First-principles data

Q: What does r2SCAN meta-GGA give for a substitutional As impurity at the Si site (site 1 of 6) in BaLaAuSi₃ (Amm2) (1 in 12)?
A: The density of states within about 0.4 eV of the Fermi level is 0.420 states/eV per atom.

Task: estimate the DFT (PBEsol) result for PtNi₃Al₄ (C2/m).
Answer: density of states within about 0.4 eV of the Fermi level 0.390 states/eV per atom

Task: estimate the r2SCAN meta-GGA result for TaVNb4N6 (P-62m).
Answer: density of states within about 0.4 eV of the Fermi level 0.102 states/eV per atom and energy of mixing from TaNb2N3 and VNb2N3 in the P-62m structure -2.012 meV/atom

Task: estimate the DFT (PBE) result for a neutral B vacancy (site 1 of 4) in CoNi2B3 (Amm2) (36-atom cell).
Answer: density of states within about 0.4 eV of the Fermi level 0.456 states/eV per atom

Task: estimate the PBE+D3(BJ) result for MoReS₃Te (P3m1).
Answer: density of states within about 0.4 eV of the Fermi level 0.320 states/eV per atom

Measurements on HfN (Fm-3m) find a plasma energy of 7.3 eV (film, 295 K, Drude-Lorentz fit to published optical spectra).
Task: estimate the DFT (PBEsol) result for HfN (Immm).
Answer: density of states within about 0.4 eV of the Fermi level 0.295 states/eV per atom, Drude plasma energy (mean over directions) 9.383 eV and resistivity times mean free path, ρλ (mean over directions) 6.441 10⁻¹⁶ Ω m²

Q: What does DFT (PBEsol) give for a substitutional Zn impurity at the Pt site (next to 5 Ge, 4 Ni and 1 Si) in Pt₂Ni₂SiGe₃ (Pm) (1 in 8)?
A: The density of states within about 0.4 eV of the Fermi level is 0.339 states/eV per atom.

Task: estimate the PBEsol+U result for a neutral O interstitial in HfTi₂C₃ (P3̄m1) (24-atom cell).
Answer: density of states within about 0.4 eV of the Fermi level 0.159 states/eV per atom

Q: What does r²SCAN+D3(BJ) give for YSc4N5 (I4/mmm)?
A: The density of states within about 0.4 eV of the Fermi level is 0.016 states/eV per atom.

Task: estimate the GFN1-xTB (tight binding) result for a substitutional Ga impurity at the Si site in Si₂CGe (P4̄m2) (25% Ga).
Answer: density of states within about 0.4 eV of the Fermi level 0.158 states/eV per atom

Q: What does r2SCAN meta-GGA give for Ge₃Sn (P3m1)?
A: The density of states within about 0.4 eV of the Fermi level is 0.074 states/eV per atom.

Q: What does r2SCAN meta-GGA give for a neutral vacancy on the Si sublattice in PtPdSi (I4̄m2) (24-atom cell)?
A: The density of states within about 0.4 eV of the Fermi level is 0.277 states/eV per atom.

Q: What does optB88-vdW give for Ta2W2Se7Te (P3m1)?
A: The density of states within about 0.4 eV of the Fermi level is 0.374 states/eV per atom.

Q: What does r2SCAN meta-GGA give for a neutral vacancy on the Sb sublattice (site 2 of 2) in GeGa₂Sb₂Te₇ (P3m1) (36-atom cell) (remark: doubtful: the average over energy may be far from the value at the Fermi level itself, and can even change the other way)?
A: The density of states within about 0.4 eV of the Fermi level is 0.288 states/eV per atom.

Q: What does DFT (PBEsol) give for a neutral vacancy on the N sublattice (next to 2 Nb and 4 W) in Nb₂WCN₂ (Amm2) (30-atom cell)?
A: The density of states within about 0.4 eV of the Fermi level is 0.334 states/eV per atom.

Q: What does PW91 give for Ti₃Zr₃N₄ (Cm)?
A: The density of states within about 0.4 eV of the Fermi level is 0.629 states/eV per atom.